In3GaAlSb5 (Cm), +1.5% biaxial strain in the (100) plane
functional: PBE
volume: 34.5 A^3/atom

rock salt SnTe (Fm-3m), at 1 GPa
functional: r²SCAN
volume: 31.4 A^3/atom
measured: SnTe (Fm-3m) at ambient pressure: volume 31.45 Å³/atom (diffraction)

InAlSb2 (R3m)
functional: PET-MAD-S 1.6 (machine-learned potential)
volume: 32.1 A^3/atom

orthorhombic ordered Sn₀.₅Ge₀.₅S₁.₅Se₀.₅ (Ima2), +1.5% biaxial strain in the (001) plane
functional: PBEsol
volume: 22.6 A^3/atom